Calculated properties

Within HSE12s, Mg replacing Si in hexagonal SiO2 (P6_322) (with 8.33% magnesium) is found to have a calculated widest gap in the density of states around EF of 5.668 eV, a calculated E_gap (HOMO-LUMO) of 0.618 eV, a total spin moment ms of the cell of 2 Bohr magnetons and a highest spin magnetic moment among all atomic sites of 0.487 Bohr magnetons. Experimentally, undoped SiO2 (phase not stated) has a band gap of 9.0 eV (indirect).

Si replacing N (next to 2 Ga and 2 In) in monoclinic In2Ga2AlN5 (Cm) (1 in every 25 substituted) was studied in DFT (r2SCAN), where its calculated widest gap in the density of states around EF equals 0.472 eV and its calculated E_gap (HOMO-LUMO) equals 0.472 eV.

Within DFT (r2SCAN), monoclinic Ag2Ga2S3Te (C2) is found to have a calculated widest gap in the density of states around EF of 1.334 eV and a calculated E_gap (HOMO-LUMO) of 1.334 eV.

In3BN4 (P63mc) was studied in HISS, where its calculated widest gap in the density of states around EF equals 1.952 eV and its calculated E_gap (HOMO-LUMO) equals 1.952 eV.

Se replacing O (next to 1 Al and 1 Si) in trigonal Ca3Al3Si2SbO14 (P321) (1 in every 42 substituted) was studied in DFT-PBEsol (remark: doubtful: the cell isn't fully relaxed), where its calculated widest gap in the density of states around EF equals 2.984 eV and its calculated E_gap (HOMO-LUMO) equals 2.984 eV.

Ti replacing Cr in tetragonal CrN (I4/mmm) (1 in every 16 substituted) was studied in M11 (remark: doubtful: the moment doesn't fit the electron count, so bands are partly filled on this k-mesh), where its calculated widest gap in the density of states around EF equals 1.780 eV, its calculated E_gap (HOMO-LUMO) equals 0.000 eV, its total spin moment ms of the cell equals 3 Bohr magnetons and its highest spin magnetic moment among all atomic sites equals 2.961 Bohr magnetons.

Within TM, Cl replacing Br in trigonal RbMgSbBr6 (P312) (with 2.78% chlorine) is found to have a calculated widest gap in the density of states around EF of 3.125 eV and a calculated E_gap (HOMO-LUMO) of 3.125 eV.

Within hybrid DFT (HSE06), orthorhombic Cs2PdH2 (Pnnm) is found to have a calculated widest gap in the density of states around EF of 2.557 eV and a calculated E_gap (HOMO-LUMO) of 2.557 eV.

Within DFT-PBEsol, a neutral Cu interstitial defect in rhombohedral LiSbS2 (R-3) (48-atom supercell) is found to have a calculated widest gap in the density of states around EF of 0.753 eV and a calculated E_gap (HOMO-LUMO) of 0.000 eV.

A neutral P self-interstitial in monoclinic InAl3P2As2 (Pm) (32-atom supercell) was studied in hybrid DFT (HSE06) (remark: doubtful: a missing or small moment may come from starting with too little spin, or none), where its calculated widest gap in the density of states around EF equals 0.623 eV, its calculated E_gap (HOMO-LUMO) equals 0.000 eV, its total spin moment ms of the cell equals 0.000 Bohr magnetons and its highest spin magnetic moment among all atomic sites equals 0.000 Bohr magnetons.

Within LC-ωPBE, P replacing Se in monoclinic Cs2Cd2OSe2 (C2/m) (1 in every 8 substituted) (remark: doubtful) is found to have a calculated widest gap in the density of states around EF of 5.835 eV.

Rb2Pt3S4 (Fmmm) was studied in vdW-DF2, where its calculated widest gap in the density of states around EF equals 1.438 eV and its calculated E_gap (HOMO-LUMO) equals 1.438 eV.

The neutral Pb vacancy (site 3 of 7) in tetragonal Pb7SSe4Te2 (I4mm) (28-atom supercell) was studied in DFT (r2SCAN), where its calculated widest gap in the density of states around EF equals 0.242 eV and its calculated E_gap (HOMO-LUMO) equals 0.242 eV.

B substituting for Cu (site 2 of 2) in Cu3PSe4 (Pmn21) (8.33% B) was studied in r2SCAN0 (remark: doubtful), where its calculated widest gap in the density of states around EF equals 0.902 eV and its calculated E_gap (HOMO-LUMO) equals 0.902 eV. Experiment gives undoped Cu3PSe4 (Pmn21) a band gap of 1.4 eV (powder, 295 K, diffuse reflectance).

Within HISS, Ag replacing Mo (site 2 of 2) in monoclinic Zn3Mo2O9 (P2_1/m) (1 in every 4 substituted) (remark: doubtful) is found to have a calculated widest gap in the density of states around EF of 1.554 eV, a calculated E_gap (HOMO-LUMO) of 1.554 eV, a total spin moment ms of the cell of 1 Bohr magnetons and a highest spin magnetic moment among all atomic sites of 0.716 Bohr magnetons.

rhombohedral BiRhF6 (R-3) was studied in hybrid DFT (HSE06), where its calculated widest gap in the density of states around EF equals 3.692 eV and its calculated E_gap (HOMO-LUMO) equals 3.692 eV.

Ti replacing Ge in alpha-GeTe (R3m) (1 in every 16 substituted) was studied in hybrid DFT (HSE06), where its calculated widest gap in the density of states around EF equals 0.781 eV, its calculated E_gap (HOMO-LUMO) equals 0.781 eV, its total spin moment ms of the cell equals 2 Bohr magnetons and its highest spin magnetic moment among all atomic sites equals 1.576 Bohr magnetons. Experiment gives undoped GeTe (R3m) an optical gap of 0.8 eV (crystalline, approximate absorption edge, probably Burstein-shifted above the true gap).

Within DFT (r2SCAN), a neutral Ga-on-P antisite defect in trigonal Ga3AlPAs3 (P3m1) (32-atom supercell) is found to have a calculated widest gap in the density of states around EF of 0.593 eV and a calculated E_gap (HOMO-LUMO) of 0.000 eV.

Within hybrid DFT (HSE06), monoclinic In2GaAl5N8 (Cm) is found to have a calculated widest gap in the density of states around EF of 3.183 eV and a calculated E_gap (HOMO-LUMO) of 3.183 eV.

Al replacing Si in tetragonal Cu2MnSiS4 (I-42m) (1 in every 5 substituted) was studied in DFT-PBEsol, where its calculated widest gap in the density of states around EF equals 0.306 eV and its calculated E_gap (HOMO-LUMO) equals 0.000 eV.

Mn replacing Si in orthorhombic Si2CN4 (Aea2) (with 12.5% manganese) was studied in SCAN (remark: doubtful), where its calculated widest gap in the density of states around EF equals 1.734 eV.

Within hybrid DFT (HSE06), Li replacing Ga (3-fold site) in tetragonal MoGa3 (P4_2/mnm) (1 in every 24 substituted) is found to have a calculated widest gap in the density of states around EF of 0.321 eV and a calculated E_gap (HOMO-LUMO) of 0.321 eV.

Within HISS, a neutral Ge-on-Si antisite defect in tetragonal SnGeSi2O8 (P-4) (24-atom supercell) is found to have a calculated widest gap in the density of states around EF of 6.567 eV and a calculated E_gap (HOMO-LUMO) of 6.567 eV.

Within DFT (r2SCAN), Hg replacing Ag in cubic NaAg3TiTe4 (P-43m) (1 in every 12 substituted) is found to have a calculated widest gap in the density of states around EF of 0.448 eV and a calculated E_gap (HOMO-LUMO) of 0.432 eV.

Na replacing Ta in trirutile ZnTa2O6 (1 in every 8 substituted) was studied in hybrid DFT (HSE06), where its calculated widest gap in the density of states around EF equals 2.400 eV, its calculated E_gap (HOMO-LUMO) equals 0.190 eV, its total spin moment ms of the cell equals 4 Bohr magnetons and its highest spin magnetic moment among all atomic sites equals 0.990 Bohr magnetons. As measured, undoped ZnTa2O6 (Pbcn) has a band gap of 4.36 eV.

Within B1WC, Ga replacing Zn (site 1 of 2) in rhombohedral CdZn2S3 (R3m) (1 in every 8 substituted) is found to have a calculated widest gap in the density of states around EF of 1.506 eV and a calculated E_gap (HOMO-LUMO) of 0.000 eV.

W substituting for Re in ReO2F3 (P21/c) (1 in 8) was studied in r2SCAN+rVV10, where its calculated widest gap in the density of states around EF equals 2.257 eV and its calculated E_gap (HOMO-LUMO) equals 1.802 eV.

Within MS2, the neutral Ca vacancy in scheelite-type CaSeO4 (24-atom supercell) is found to have a calculated widest gap in the density of states around EF of 3.623 eV and a calculated E_gap (HOMO-LUMO) of 0.095 eV.

Within hybrid DFT (HSE06), the neutral H vacancy (10-fold site) in rhombohedral La2PoH4 (R-3m) (49-atom supercell) is found to have a calculated widest gap in the density of states around EF of 1.088 eV, a calculated E_gap (HOMO-LUMO) of 1.088 eV, a total spin moment ms of the cell of 1 Bohr magnetons and a highest spin magnetic moment among all atomic sites of 0.091 Bohr magnetons.

Within DD-RSH-CAM, Te substituting for Si (site 1 of 3) in 6H-SiC (P63mc) (1 in 24) is found to have a calculated widest gap in the density of states around EF of 1.942 eV, a calculated E_gap (HOMO-LUMO) of 0.000 eV and a highest spin magnetic moment among all atomic sites of 0.000 Bohr magnetons. Experiment gives undoped SiC (6-layer polytype, P63mc) a band gap of 3.02 eV (an indirect gap, less the exciton's binding energy, at 4.2 K, by photoluminescence).

Within HISS, a neutral Hg vacancy (site 2 of 2) in MgCdHgS3 (Cm) (24-atom cell) is found to have a calculated widest gap in the density of states around EF of 1.332 eV, a calculated E_gap (HOMO-LUMO) of 0.193 eV, a total spin moment ms of the cell of 2 Bohr magnetons and a highest spin magnetic moment among all atomic sites of 0.498 Bohr magnetons.

Cd3SSeTe (P63mc) was studied in B3PW91, where its calculated widest gap in the density of states around EF equals 1.262 eV and its calculated E_gap (HOMO-LUMO) equals 1.262 eV.